Computed values

[HSE06] tetragonal CaPt2Sn (No. 123): C13 = 102.4 GPa, C33 = 135.5 GPa, C44 = 30.47 GPa, νH = 0.399, vL (polycrystal) = 3.494 km/s, vt (polycrystal) = 1.430 km/s
[r2SCAN] monoclinic NiBi2 (No. 12), +2.4% uniaxial strain along [001]: lowest optical-branch frequency at the BZ center (negative for an imaginary mode) = 45.60 1/cm
[HISS+SOC] orthorhombic Mg3MoP4 (No. 31): calculated lowest direct bandgap = 1.680 eV
[MS1] hexagonal YVB4 (No. 191): electronic density of states near the Fermi level (within about 0.2 eV) = 0.206 states/eV per atom
[HSE06] tetragonal Ba2HfSe4 (No. 139): formation energy = -1.96 eV atom⁻¹
[MS2] hexagonal NiSi (No. 194): cell volume per atom = 12.4 Å³/atom [observed: NiSi (Pnma): volume = 12.15 Å³/atom (diffraction)]
[LDA] chalcopyrite MgSiAs2 (No. 122), -1% biaxial strain in the (110) plane: energy relative to the unstrained structure = 1.476 meV/atom, direction-averaged in-plane stress σip (positive for tension) = -0.985 GPa
[HSE06] orthorhombic NbReMo2Se8 (No. 25), +3% biaxial strain in the (010) plane: electronic density of states near the Fermi level (within about 0.4 eV) = 0.266 states/eV per atom
[HSE06] rhombohedral In2B2P3As (No. 160): cell volume per atom = 18.7 Å³/atom
[r2SCAN+rVV10] hexagonal ZrS2 (No. 186): lowest optical-branch frequency at the BZ center (negative for an imaginary mode) = 23.69 1/cm
[r2SCAN] tetragonal BaTaNO2 (No. 99) (remark: doubtful): direction-averaged hole mass mh (harmonic mean) = 1.259 m0
[CHGNet 0.3.0 (machine-learned potential)] fluorite-type CoSi2, +1% biaxial strain in the (111) plane: cell volume per atom = 12.9 Å³/atom [observed: unstrained CoSi2 (Fm-3m): volume = 12.87 Å³/atom (diffraction)]
[HSE06] trigonal Pb3Sn3S2Se4 (No. 164), +2.25% uniaxial strain along [1-100]: calculated band gap = 0.00 eV
[LDA] MgSr2Sb2 (P-3m1) (remark: doubtful: the cell is unstable against strain in DFT): C11 = 42.67 GPa, C12 = 47.27 GPa, C13 = 18.25 GPa, C33 = 72.38 GPa, C44 = 17.08 GPa
[PBEsol] orthorhombic Lu4S3O4 (No. 38): incompressibility = 108 GPa
[SevenNet-l3i5 (machine-learned potential)] SrIrO6I (P312) (remark: without LO-TO splitting): highest phonon wavenumber at q = 0 (without LO–TO splitting) = 614 1/cm
[M11-L] TiRuSi (P-62m), on the lattice of TiCoSi: electronic density of states near the Fermi level (within about 0.2 eV) = 0.480 states/eV per atom
[PET-OMat-S (machine-learned potential)] tetragonal IrNiCuAl3 (No. 99) (remark: without LO-TO splitting): highest phonon wavenumber at q = 0 (without LO–TO splitting) = 376 1/cm
[r2SCAN+D3(BJ)] trigonal TiP2O6F2 (No. 164), +1.5% biaxial strain in the (0001) plane, other dimensions held: calculated band gap = 2.67 eV
[PBEsol] ScGa2AlN4 (P2/m) (remark: without LO-TO splitting): highest phonon wavenumber at q = 0 (without LO–TO splitting) = 700 1/cm
[CHGNet 0.3.0 (machine-learned potential)] monoclinic SrV2O6 (No. 12) (remark: without LO-TO splitting): highest phonon wavenumber at q = 0 (without LO–TO splitting) = 915 1/cm
[AM05] Z-phase TaCrN, -1.5% biaxial strain in the (001) plane: cell volume per atom = 10.6 Å³/atom
[r2SCAN+rVV10] tetragonal FeCo2PdN (No. 123): electronic density of states near the Fermi level (within about 0.2 eV) = 0.562 states/eV per atom, spin polarisation in the vicinity of the Fermi level = -74.49 %, largest on-site spin moment = 2.921 Bohr magnetons
[r2SCAN] rhombohedral ordered Sc0.5In0.5N (No. 160): cell length a = 3.506 Å, unit cell dimension c = 16.98 Å, ρ_calc = 5.173 g/cc, average nearest-neighbor distance ⟨dNN⟩ = 2.117 Å, shortest In–X distance (X in the first shell) = 2.165 Å, longest In bond length in the first coordination shell = 2.176 Å
[DD-r2SCANH] orthorhombic HCl (No. 36), at 1 GPa: calculated band gap = 9.73 eV
[PBEsol] orthorhombic TaSi (No. 62), -1% uniaxial strain along [001]: electronic density of states near the Fermi level (within about 0.2 eV) = 0.532 states/eV per atom, energy relative to the unstrained structure = 1.706 meV/atom, uniaxial stress σ (positive in tension) = -3.601 GPa
[HSEsol] hexagonal Hf3N (No. 182) (remark: without LO-TO splitting): highest phonon wavenumber at q = 0 (without LO–TO splitting) = 552 1/cm
[PET-MAD-S 1.6 (machine-learned potential)] tetragonal Ba2Mg (No. 139): G_VRH = 8.38 GPa, isotropic Young's modulus in the Voigt–Reuss–Hill (VRH) scheme = 20.32 GPa, C11 = 22.05 GPa, C12 = 6.68 GPa, C13 = 8.33 GPa, C33 = 16.08 GPa
[PET-OMAD-S (machine-learned potential)] tetragonal GaTaO4 (No. 109): G_VRH = 88.34 GPa, isotropic Young's modulus in the Voigt–Reuss–Hill (VRH) scheme = 232.8 GPa, C11 = 411.5 GPa, C12 = 41.91 GPa, C13 = 156.1 GPa, C33 = 398.3 GPa
[bond-order (force field)] tetragonal ordered Cd0.4Zn0.6Te (No. 119), +1.2% shear strain between [100] and [001] (remark: without LO-TO splitting): highest phonon wavenumber at q = 0 (without LO–TO splitting) = 237 1/cm
[SevenNet-l3i5 (machine-learned potential)] trigonal CaSc2Te3 (No. 164): cell volume per atom = 27.7 Å³/atom
[HSE12] rhombohedral In4Al3N6As (No. 160): cell volume per atom = 14.7 Å³/atom